Simulation summary

When unstrained PtS (P42/mmc) is measured, the band gap is 1.4 eV (powder, diffuse reflectance). When PtS (P42/mmc) (-2.4% biaxial strain in the (110) plane) is calculated with TPSS, the theoretical smallest valence-to-conduction band gap at the same k-point is 0.819 eV.
We ran HSEsol+SOC on trigonal Zn6S3Se2Te (No. 156) (biaxially strained by +1.5% in the (0001) plane) and found that its theoretical smallest valence-to-conduction band gap at the same k-point is 0.979 eV, its E_strained − E_unstrained is 4.159 meV/atom and its ⟨σ_∥⟩ (tension positive) is 1.997 GPa.
When orthorhombic Pb3Se4 (No. 55) is calculated with HISS (remark: doubtful: it relaxed to a cell whose proportions differ from the given one's by over 8%), the theoretical smallest valence-to-conduction band gap at the same k-point is 0.333 eV.
We ran PBEsol+U on tetragonal Ag2ZnGeTe4 (No. 82) (under +2.4% shear between [100] and [001]) (remark: doubtful: the gap is so narrow that the bands may be crossed or inverted) and found that its theoretical smallest valence-to-conduction band gap at the same k-point is 0.052 eV.
We ran RS-DDH on orthorhombic In2BiSbS6 (No. 31) and found that its theoretical smallest valence-to-conduction band gap at the same k-point is 2.484 eV.
We ran HSE on NaBaSrO6I (R3) and found that its theoretical smallest valence-to-conduction band gap at the same k-point is 4.070 eV.
We ran optB88-vdW on monoclinic H2HgF4 (No. 12) (under 3 GPa) and found that its theoretical smallest valence-to-conduction band gap at the same k-point is 2.875 eV.
We ran HISS+SOC on trigonal La2SSeH2 (No. 164) and found that its theoretical smallest valence-to-conduction band gap at the same k-point is 3.401 eV.
Experimentally, CsIO3 (R3m) has a band gap of 4.2 eV (powder). When orthorhombic cesium iodate (No. 31) is calculated with HSE, the theoretical smallest valence-to-conduction band gap at the same k-point is 3.808 eV and the median energy of optical excitations is 8.926 eV.
When unstrained Al2S3 (P61) is measured, the band gap is 4.1 eV. We ran LDA+SOC on trigonal aluminum sulfide (No. 156) (at the lattice parameters of Al2Se3) and found that its theoretical smallest valence-to-conduction band gap at the same k-point is 2.205 eV.
As measured, unstrained In2S3 (β, tetragonal, spinel type, I41/amd) has a smallest direct gap of 2.03 eV. We ran WC on orthorhombic indium sulfide (No. 44) (uniaxial [100] strain of +2%) and found that its theoretical smallest valence-to-conduction band gap at the same k-point is 0.793 eV.
Experimentally, MgF2 (P42/mnm) has a band gap of 12.4 eV (reflectance). We ran r2SCANh on fluorite-type magnesium fluoride and found that its theoretical smallest valence-to-conduction band gap at the same k-point is 9.137 eV.
We ran PBEsol+D3(BJ) on monoclinic In2TeS4 (No. 12) (remark: doubtful: it relaxed to a cell whose proportions differ from the given one's by over 8%) and found that its theoretical smallest valence-to-conduction band gap at the same k-point is 1.193 eV.
When monoclinic Pb2MgSnSe4 (No. 10) (at the lattice parameters of Pb2CdSnSe4) is calculated with r²SCAN, the theoretical smallest valence-to-conduction band gap at the same k-point is 0.167 eV.
When orthorhombic copper(I) dicyanamide (No. 63) (+2% biaxial strain parallel to (010), zero out-of-plane strain) is calculated with HSE06+D3, the theoretical smallest valence-to-conduction band gap at the same k-point is 4.112 eV, the E_strained − E_unstrained is 0.832 meV/atom and the ⟨σ_∥⟩ (tension positive) is 0.888 GPa.
We ran rVV10 on rhombohedral SnPS3 (No. 148) (uniaxial [11-20] strain of -1%) and found that its theoretical smallest valence-to-conduction band gap at the same k-point is 1.459 eV.
When monoclinic Ba4SeS5 (No. 8) is calculated with OFR2, the theoretical smallest valence-to-conduction band gap at the same k-point is 1.977 eV.
We ran LDA on monoclinic RbTl2TaO4 (No. 8) and found that its theoretical smallest valence-to-conduction band gap at the same k-point is 3.249 eV.
When NaMgSb (P4/nmm) is calculated with HSE, the theoretical smallest valence-to-conduction band gap at the same k-point is 1.714 eV.
When orthorhombic BaYCuSe3 (No. 63) (biaxially strained by -1% in the (001) plane) is calculated with r2SCAN+D3(BJ)-ATM+SOC, the theoretical smallest valence-to-conduction band gap at the same k-point is 1.409 eV.
In the lab, unstrained Bi2O3 (β, tetragonal, P-421c) shows a band gap of 2.58 eV. We ran evGW0@PBEsol on monoclinic bismuth oxide (biaxially strained by -0.8% in the (001) plane) and found that its theoretical smallest valence-to-conduction band gap at the same k-point is 3.533 eV.
Experimentally, unstrained MgTe (F-43m) has a band gap of 3.6 eV. When MgTe (F-43m) (+2.4% biaxial strain in the (001) plane, other dimensions held) is calculated with LDA (VWN), the theoretical smallest valence-to-conduction band gap at the same k-point is 1.941 eV.
We ran HSE on tetragonal B4PAsSb2 (No. 121) (+3% biaxial strain parallel to (001), zero out-of-plane strain) and found that its theoretical smallest valence-to-conduction band gap at the same k-point is 1.334 eV.
We ran LC-ωPBE on orthorhombic B3N2P (No. 21) (under 1.5 GPa) and found that its theoretical smallest valence-to-conduction band gap at the same k-point is 7.498 eV.